DFT results

compound  space group  system  method  remark  result  observed
Re2S3Te  Pm  -  optB88-vdW  -  density of states N(E) averaged over approximately E_F ± 0.2 eV 0.316 states/eV per atom  -
Ti3Ni2Ga  P4/mmm  on the lattice of Sc3Ni2Ga  AM05+SOC  -  magnetic moment 0.18 μB/atom  -
Zr4CN3  Pm-3m  -  PBEsol  -  mean atomic volume 12.0 Å³/atom  -
InGeI2Br  Cm  -  PBEsol  -  mean atomic volume 34.2 Å³/atom  -
Ta2GaC MAX phase  P63/mmc  -1.2% biaxial strain in the (0001) plane  MS-PBEl  -  density of states N(E) averaged over approximately E_F ± 0.2 eV 0.363 states/eV per atom; total energy per atom referenced to zero strain 3.637 meV/atom; average of the two in-plane principal stresses (tension taken as positive) -3.670 GPa  -
AgLiIn2Se4  I-4  -  WC  -  mean atomic volume 26.6 Å³/atom  -
BaGa  R-3m  -  HISS  -  calculated electronic band gap 0.00 eV  -
A15 V3Ga  Pm-3n  -  MACE-MPA-0 (machine-learned potential)  -  mean atomic volume 13.7 Å³/atom  -
Na2SeI4  I4/mmm  -  SevenNet-0 (machine-learned potential)  -  C11 30.23 GPa; C12 9.32 GPa; C13 3.63 GPa; C33 23.29 GPa; C44 -0.60 GPa  -
LiSbTe2  P4mm  -  HSE06  -  unit-cell parameter a 4.263 Å; unit cell dimension c 6.386 Å; ρ_calc 5.494 g/cm³; mean nearest-neighbor separation 2.846 Å  -
Pt3Au2  P-3m1  -  PET-MAD-S 1.6 (machine-learned potential)  -  C44 13.18 GPa; Hill-averaged Poisson ratio 0.415; longitudinal sound speed in the polycrystalline material 3.400 km s⁻¹; polycrystalline transverse sound velocity 1.295 km s⁻¹; Debye temperature derived from elastic moduli 172.7 K  -
ScRh3  Pm-3m  -  HSE06  -  density of states N(E) averaged over approximately E_F ± 0.2 eV 0.613 states/eV per atom; ⟨v_F⟩ 5.519 10⁵ m/s  -
CuAgTe4O10  P-1  -  rVV10  -  magnetic moment 0.00 μB/atom  -
SrNi2Si2N  I4/mmm  +2% uniaxial strain along [100]  HSE06  -  calculated electronic band gap 0.00 eV  -
fluorite-type NiSi2  -  +2.25% biaxial strain in the (110) plane, other dimensions held  optPBE-vdW  -  lowest zone-centre optic mode frequency (negative when imaginary) 249.2 cm^-1  -
half-Heusler TiIrAs  F-43m  -  WC  -  mean atomic volume 17.0 Å³/atom  -
TaZrN2  Pmc21  -  HSE06  doubtful: it includes the strain energy of another functional's geometry  formation energy from the elements -1.09 eV/atom  -
TaNbCo2SiGe  I-4  -  HLE17  doubtful  electron effective mass m* 1.30 mₑ  -
ZrRh2Zn  Fm-3m  -  AM05  -  mean atomic volume 15.1 Å³/atom  -
Rb2NaZrOF5  I4mm  -  sX-LDA  -  calculated electronic band gap 6.80 eV  -
CdZnSSe  Pmm2  -1.2% biaxial strain in the (001) plane  r2SCAN  -  calculated electronic band gap 1.44 eV  Cd0.5Zn0.5S0.5Se0.5 (wurtzite, P63mc): band gap = 2.45 eV (film, 300 K, optical transmission)
YSc2InN4  P4/mmm  +2% biaxial strain in the (001) plane, other dimensions held  HSE06  -  calculated electronic band gap 0.93 eV  -
TiPtCu2  P4/mmm  on the lattice of HfPtCu2  r2SCAN  -  magnetic moment 0.32 μB/atom  -
BiSbO3  Pna21  -  r2SCAN+D4  -  average ε_∞ 4.938; n_∞ (orientational average) 2.222  -
CuScBiCrO6  Cm  -  r2SCAN  doubtful: the cell and its end members may not have kept one structure  mixing energy relative to CuBi2CrO6 and CuSc2CrO6 in the C2/m structure 18.83 meV/atom  -
Sn7S2Se2Te3  C2/m  -  HSE06  -  calculated electronic band gap 0.00 eV  -
Cu3AsSe4  P-43m  -  LDA  -  formation energy from the elements -0.12 eV/atom  Cu3AsSe4 (I-42m): formation enthalpy = -150 kJ/mol (at 298 K, by electromotive force measurements)
LiRhF6  R-3  -  r2SCAN+D3(BJ)-ATM  -  formation energy from the elements -2.01 eV/atom  -
Mg2SO  Cmmm  -  HSE06  -  formation energy from the elements -2.04 eV/atom  -
RaAgSF  P4/nmm  -  HSE06  -  calculated electronic band gap 2.25 eV  -
PbFCl-type LaSeF  -  -  LDA  -  formation energy from the elements -3.14 eV/atom  -
CuAt  F-43m  -  LAK  -  mean atomic volume 32.5 Å³/atom  -